Cd2SeTe in Cm, -1% biaxial strain in the (001) plane | bond-order (force field) | atomic volume 30.2 A^3/atom
Hf3ZrO8 in Pmm2 | DFT (PBEsol) | CBM effective mass 0.93 m0
TaMoN2 in P-6m2 | PET-OMat-S (machine-learned potential) (remark: without LO-TO splitting) | maximum zone-center phonon frequency (no LO-TO splitting) 603 1/cm
Sn2GeSiO8 in Cmm2 | DFT (PBEsol) | directional harmonic mean hole mass ⟨1/mh*⟩⁻¹ 1.472 m0 | Hill-averaged shear modulus GH 116.6 GPa | VRH Young's modulus 296.8 GPa | ν (Hill average) 0.273 | polycrystalline longitudinal sound velocity 7.722 km s⁻¹
gray antimony (Sb), +1.5% biaxial strain in the (0001) plane | PET-MAD-S 1.6 (machine-learned potential) | atomic volume 32.1 A^3/atom; vs measured: unstrained Sb (R-3m): volume 30.21 Å³/atom (299 K, diffraction)
tetragonal tantalum diarsenide (TaAs2) in I4/mmm, no. 139 | PET-MAD-S 1.6 (machine-learned potential) | enthalpy of formation -0.22 eV atom⁻¹
rutile titanium(IV) oxide in P42/mnm, no. 136 | SevenNet-l3i5 (machine-learned potential) | atomic volume 10.7 A^3/atom; vs measured: volume 10.39 Å³/atom (300 K, diffraction)
orthorhombic GaSbP2 in Ima2, no. 46 | DFT (PBEsol) | atomic volume 21.9 A^3/atom
BaPdAgIn2 in I4mm | SevenNet-0 (machine-learned potential) (remark: without LO-TO splitting) | maximum zone-center phonon frequency (no LO-TO splitting) 126 1/cm
cubic SrMoO3 in Pm-3m | DFT (r2SCAN) | density of electronic states g(E) within roughly 0.2 eV on either side of the Fermi level 0.362 states/eV per atom | Hill-averaged shear modulus GH 89.56 GPa | VRH Young's modulus 233.8 GPa | elastic stiffness coefficient c11 372.0 GPa | elastic stiffness coefficient c12 114.6 GPa | elastic stiffness coefficient c44 70.02 GPa; vs measured: shear modulus 70 GPa (cubic perovskite)
orthorhombic RuAuGe2 in Pmn21, no. 31 | PET-OMat-S (machine-learned potential) | minimum optical phonon frequency ω_min at the Γ point (imaginary modes negative) 52.55 1/cm
tetragonal ordered Li3OCl0.5Br0.5 in P4/mmm, no. 123 | PBEsol+D3(BJ) (remark: doubtful) | CBM effective mass 0.41 m0
orthorhombic LaYV2O6 in Pmn21, no. 31 | SevenNet-0 (machine-learned potential) | minimum optical phonon frequency ω_min at the Γ point (imaginary modes negative) 77.70 1/cm
trigonal Cd2AsBr in P3m1, no. 156, +1% biaxial strain in the (0001) plane | DFT (PBEsol) | perpendicular strain ε⊥ along the (0001) normal -0.854 %
monoclinic ordered Hf0.5Ti0.5VO4 in Cm, no. 8 | DFT (PBEsol) | atomic volume 12.2 A^3/atom
Hg3ZnTe4 in P-4m2, -1.2% biaxial strain in the (001) plane | Stillinger-Weber (force field) | minimum optical phonon frequency ω_min at the Γ point (imaginary modes negative) 35.25 1/cm
33R-SiC in R3m, -1% uniaxial strain along [1-100] | DFT (PBE) (remark: doubtful: the k-points may have missed a band edge, or a crossing of bands) | CBM effective mass 0.50 m0; vs measured: unstrained SiC (α, P63mc): electron mass 0.6 m_e (averaged effective mass)
Sc4InN5 in R-3m, +1.6% biaxial strain in the (0001) plane, other dimensions held | DFT (PBEsol) | calculated Eg^dir 1.452 eV
trigonal CuAlNF in P3m1, no. 156 | MS2 | calculated VBM–CBM gap 0.73 eV
orthorhombic ordered Hf0.25Zr0.375Ti0.375Si in Pmm2, no. 25 | DFT (r2SCAN) | atomic volume 16.8 A^3/atom
monoclinic Ti3Nb2Ru5 in P2/m, no. 10 | DFT (r2SCAN) | density of electronic states g(E) within roughly 0.2 eV on either side of the Fermi level 0.625 states/eV per atom
hexagonal ScMn6Sn6 in P6/mmm, no. 191 | DFT (PBEsol) | density of electronic states g(E) within roughly 0.4 eV on either side of the Fermi level 0.583 states/eV per atom | spin polarization around the Fermi energy -13.24 % | maximum local spin moment 2.259 μB; vs measured: ordered moment 2.15 μB (for Mn, roughly, at 2 K, by neutron diffraction)
monoclinic Pt3Cd3Sn2 in Pm, no. 6, -3% biaxial strain in the (001) plane | DFT (PBEsol) | density of electronic states g(E) within roughly 0.2 eV on either side of the Fermi level 0.348 states/eV per atom | mean biaxial stress (tension positive) -2.990 GPa
monoclinic ordered Sn0.25Ge0.75Te in C2/m, no. 12, +0.8% uniaxial strain along [001] | PET-MAD-S 1.6 (machine-learned potential) | energy relative to the unstrained structure 0.295 meV/atom | uniaxial stress (tension positive) 0.413 GPa